Computed values

BeGa2S4 (I-42m)
functional: r²SCAN
volume: 19.3 Å³ per atom

PbSe (lead selenide) (R-3c, no. 167)
functional: r2SCAN+rVV10
energy of formation: -0.56 eV per atom
expt.: PbSe (Fm-3m): formation enthalpy = -102.9 kJ/mol (298 K)

PdSeS (P212121, no. 19)
functional: HSE
calculated band gap: 0.63 eV
expt.: PdSeS (alloy, Pbca): band gap = 0.65 eV

Ba2CaWO6 (Fm-3m)
functional: r2SCAN+U
bulk modulus: 125 GPa

ScCu2Si2 (I4/mmm)
functional: GGA-PBE
volume: 14.8 Å³ per atom

infinite-layer LaNiO2
functional: r2SCAN+U+rVV10
largest atomic moment: 1.07 μB
magnetisation: 0.00 T
size of the spin polarisation at Fermi level: 0.0 %
lead of parallel spins over the best other order: -50 meV per magnetic atom

KNaO (P4/nmm)
functional: r2SCANh
volume: 16.0 Å³ per atom

Ti2SeBr4 (C2/m, no. 12), bands: r2scan
functional: constrained RPA (on r2SCAN's bands without spin)
repulsion U in the frontier d bands by constrained RPA: 3.2 eV
Hund's coupling J in the frontier d bands by constrained RPA: 0.35 eV
ratio U/W of the frontier d bands by constrained RPA: 0.82
ratio of the cost of moving an electron between two ions to its orbitals' spread by hopping: 1.42